ScTi₂VO₆ (space group No. 146), R3-ordered, unlike-pair fraction 62%
functional: GGA-PBEsol
density of states N(E) averaged over approximately EF ± 0.4 eV: 0.454 states/eV per atom
spin polarisation near the Fermi level: 5.66 %
maximum atom-resolved spin moment: 2.012 μB

Hf₅MoCo₄ (space group No. 123)
functional: r²SCAN
magnetization M: 0.33 μ_B/atom

Nb₁₅Cr (space group No. 65)
functional: MACE-MPA-0 (machine-learned potential)
softest optical mode frequency at q = 0 (negative if unstable): 66.99 cm⁻¹

Nb₆MnIn (space group No. 200)
functional: GGA-PBEsol
νH: 0.318
isotropic aggregate VP: 5.747 km s⁻¹
polycrystalline shear wave velocity: 2.970 km s⁻¹
elastic-constant Debye temperature TD: 384.9 K

Fr2KInCl6 (space group Fm-3m)
functional: r²SCAN
remark: doubtful
direction-averaged hole mass mh (harmonic mean): 2.371 m_e

La2PdHgSb2O2 (space group P-4m2)
functional: MACE-MPA-0 (machine-learned potential)
ΔHf: -1.78 eV atom⁻¹

KNaLiNiO2 (space group I-4m2)
functional: AM05
density of states N(E) averaged over approximately EF ± 0.2 eV: 0.751 states/eV per atom
spin polarisation near the Fermi level: -100 %
maximum atom-resolved spin moment: 0.737 μB

C8H6S2 (space group P21/c)
functional: rVV10
mean atomic volume: 11.4 Å3/atom
measured: volume = 11.85 Å³/atom (173 K, diffraction)

CsKLiSb (space group No. 11)
functional: PET-MAD-S 1.6+D3(BJ) (machine-learned potential)
softest optical mode frequency at q = 0 (negative if unstable): 44.31 cm⁻¹

BaSiCl₆ (space group No. 225)
functional: GGA-PBEsol
bulk modulus B0: 24 GPa

CuGaTi2S6 (space group R3)
functional: GGA-PBEsol
mean atomic volume: 17.2 Å3/atom

Pt₂Mg₃ (space group No. 164)
functional: HSE12s
calculated electronic band gap: 0.00 eV

Mg2Hf2SbAs (space group Cmcm), +0.5% biaxial strain in the (001) plane
functional: r²SCAN
density of states N(E) averaged over approximately EF ± 0.4 eV: 0.403 states/eV per atom
energy difference ΔE with respect to the unstrained lattice: 0.685 meV/atom
average of the two in-plane principal stresses (tension taken as positive): 0.995 GPa

AlInTe3 (space group R3m)
functional: HSE06+D3
calculated minimum direct band gap: 1.827 eV

K3SiH7 (space group P4/mbm)
functional: GGA-PBEsol
mean atomic volume: 13.5 Å3/atom

FeCo₂Ni₂ (space group No. 160)
functional: mBEEF
density of states N(E) averaged over approximately EF ± 0.2 eV: 1.010 states/eV per atom
spin polarisation near the Fermi level: -73.84 %
maximum atom-resolved spin moment: 2.743 μB

In₄Pd₆SnPb (space group No. 12), (100)-plane biaxial strain: +0.5%
functional: r²SCAN
mean atomic volume: 18.2 Å3/atom

Au₇AgCuSn₃ (space group No. 44)
functional: MACE-MPA-0 (machine-learned potential)
ΔHf: -0.04 eV atom⁻¹

Ta4V6GeSi (space group P-3m1), +2% biaxial strain in the (0001) plane
functional: r²SCAN
calculated electronic band gap: 0.00 eV

Sr4V3O10 (space group I4/mmm)
functional: mBEEF
remark: not the ground state; doubtful: it includes the strain energy of another functional's geometry
ΔHf: -3.02 eV atom⁻¹

ReFeCoGe (space group F-43m)
functional: r²SCAN
bulk modulus B0: 247 GPa

chalcopyrite zinc tin arsenide
functional: r²SCAN50
calculated minimum direct band gap: 2.715 eV
measured: band gap = 0.7 eV

Li₄CdN₂ (space group No. 12)
functional: r²SCAN
a: 6.226 angstrom
unit-cell edge length b: 3.595 angstrom
cell length c: 7.158 angstrom
ρ_calc: 3.642 g/cc
average nearest-neighbor distance: 2.047 angstrom
lattice parameter β (conventional cell): 106.8 deg

Li2Sn3GeTe6 (space group C2/m)
functional: r²SCAN
calculated electronic band gap: 0.00 eV